First-principles data

Formula & Space group & System & Theory & Bulk modulus B0 [GPa] & observed \\
\hline
Ga2Ge2O7 & Fd-3m, No. 227 & - & MACE-MPA-0 (machine-learned potential) & 178 & - \\
B2 SiRu & - & - & PET-MAD-S 1.6 (machine-learned potential) & 228 & - \\
Cs4PtPdC4 & P-3m1, No. 164 & - & PET-OMat-S (machine-learned potential) & 31 & - \\
In4AlSb5 & Cm, No. 8 & - & PET-OMat-S (machine-learned potential) & 40 & - \\
Sn3Si7 & R3m, No. 160 & - & GFN1-xTB (tight binding) & 65 & - \\
In3GaP4 & Amm2, No. 38 & - & DFT-PBEsol & 70 & - \\
wurtzite CdTe & - & B4-type starting model & DFT-r2SCAN & 40 & CdTe (F-43m): bulk modulus = 42.4 GPa \\
LuCo2SnGe & I4mm, No. 107 & - & PET-OMat-S (machine-learned potential) & 107 & - \\
L12 LaSn3 & Pm-3m, No. 221 & - & DFT (LDA) & 69 & bulk modulus = 51.5 GPa (295 K, from elastic constants of the neutron phonon dispersion) \\
In4GaAlAs6 & P3m1, No. 156 & - & PET-OMAD-S (machine-learned potential) & 56 & - \\
rutile TiO2 & P42/mnm, No. 136 & - & DFT-PBEsol & 229 & bulk modulus = 216 GPa (rutile) \\
YGa2 & P6/mmm, No. 191 & - & DFT-PBEsol & 81 & - \\
HfTa2Nb2C5 & P-1 & P-1 order & PET-OMAD-S (machine-learned potential) & 278 & - \\
PtCdSeTe & P4/mmm, No. 123 & - & DFT-PBEsol & 98 & - \\
Fe3Mn & R-3m & - & MEAM (force field) & 165 & - \\
Al7P3Sb4 & R3m, No. 160 & - & PET-MAD-S 1.6+D3(BJ) (machine-learned potential) & 63 & - \\
Cu2Zn3O5 & Imm2, No. 44 & - & SevenNet-l3i5 (machine-learned potential) & 124 & - \\
AgCrZrTe4 & P2/m, No. 10 & - & SevenNet-l3i5 (machine-learned potential) & 33 & - \\
Co3Ga2Sn2 & Cm, No. 8 & - & SevenNet-l3i5 (machine-learned potential) & 124 & - \\
Zr2Ti3N5 & Immm, No. 71 & - & PET-OMat-S (machine-learned potential) & 254 & - \\
GaScO3 & R-3c & - & MACE-MPA-0 (machine-learned potential) & 135 & - \\
Pb2MgSeTe2 & P-3m1 & on the lattice of Pb2CdSeTe2 & PET-OMat-S (machine-learned potential) & 40 & - \\
In3Ga2AlSb6 & P3m1 & P3m1 order with 25% unlike pairs & MACE-MPA-0 (machine-learned potential) & 44 & - \\
CoCu2 & P-3m1, No. 164 & - & PET-OMat-S (machine-learned potential) & 157 & - \\